DFT results

Within vdW-DF-C09, rhombohedral CdHgTe$_{4}$Zn$_{2}$ (space group R3m, #160) (remark: doubtful: it includes the strain energy of another functional's geometry) is found to have a formation energy per atom of -0.22 eV atom⁻¹.
Within PBE, orthorhombic HgMg$_{3}$O$_{4}$ (space group Cmmm, #65) (-1.5% isotropic strain within the (100) plane) is found to have a lowest Γ-point phonon frequency excluding acoustic modes (imaginary reported as negative) of 87.33 cm^-1.
trigonal C$_{2}$GeSi$_{3}$ (space group P3m1, #156) (under 3 GPa) was studied in LDA, where its computed bandgap equals 0.00 eV.
Within PBEsol, AuIn2Sn2 (space group I4mm) is found to have a DOS within ~0.2 eV of E$_{F}$ of 0.453 states/eV per atom, a G$_{VRH}$ of 7.71 GPa, a Hill-averaged Young's modulus of 22.14 GPa, a Poisson's ratio (Voigt–Reuss–Hill average) of 0.435, a polycrystalline P-wave velocity of 2.715 km s⁻¹ and a polycrystalline transverse sound velocity of 0.919 km s⁻¹.
Within CHGNet 0.3.0 (machine-learned potential), tetragonal GaIn$_{2}$N$_{4}$Sc (space group I$\bar{4}$, #82) (+1.6% isotropic strain within the (100) plane) is found to have a strain-induced change in total energy of 1.474 meV per atom and an average in-plane stress (tensile positive) of 1.028 GPa.
Within PBEsol, rhombohedral LiNaNb$_{2}$O$_{6}$ (space group R3, #146) (-2% isotropic strain within the (11$\bar{2}$0) plane) is found to have an average volume per atom of 11.1 Å3/atom.
cubic FeMn$_{2}$Si (space group Fm$\bar{3}$m, #225) was studied in r2SCAN (remark: not the ground state), where its net magnetic moment μ equals 2.04 μ_B/atom.
Within HSEsol, tetragonal copper zinc tin selenide (Cu$_{2}$ZnSnSe$_{4}$) (space group I$\bar{4}$2m, #121) is found to have a computed bandgap of 0.54 eV. As measured, Cu2ZnSnSe4 (I-4) has a band gap of 1.04 eV.
hexagonal close-packed nickel (↑↓↑↓ spin stacking of (0001) planes) was studied in PBE, where its computed bandgap equals 0.00 eV. Measurements on Ni (Fm-3m) find a band gap of 0 eV (a metal, no gap).
stannite-type copper cadmium tin selenide (under 1 GPa) was studied in PET-OMat-S (machine-learned potential), where its average volume per atom equals 24.9 Å3/atom. When Cu2CdSnSe4 (I-42m) at ambient pressure is measured, the volume is 24.26 Å³/atom (diffraction).
Within PBE, tetragonal AlHfNi$_{6}$ (space group P4/mmm, #123) is found to have a formation energy per atom of -0.49 eV atom⁻¹.
monoclinic GeSi$_{3}$ (space group P2/m, #10) (-1.6% isotropic strain within the (100) plane) was studied in PBEsol, where its lowest Γ-point phonon frequency excluding acoustic modes (imaginary reported as negative) equals 74.64 cm^-1.
Within PBEsol, tetragonal Pb$_{2}$SSe$_{2}$Sn$_{2}$Te (space group P4/mmm, #123) is found to have an average volume per atom of 28.1 Å3/atom.
monoclinic CGe$_{3}$Si$_{3}$Sn (space group Pm, #6) (ε$_{biax}$ = +3% in the (001) plane, all other strains zero) was studied in GFN1-xTB (tight binding), where its DOS within ~0.2 eV of E$_{F}$ equals 0.213 states/eV per atom, its strain-induced change in total energy equals 15.88 meV per atom and its average in-plane stress (tensile positive) equals 4.009 GPa.
Within PBEsol, Mg2MnZnO4 (space group P4mm) (remark: not the ground state) is found to have a formation energy per atom of -2.00 eV atom⁻¹.
A 2D sheet of Hf$_{2}$S$_{4}$Se$_{3}$TeTi$_{2}$ (+1.5% uniaxial strain along the shortest lattice vector, other dimensions fixed) was studied in PBEsol, where its computed bandgap equals 0.00 eV.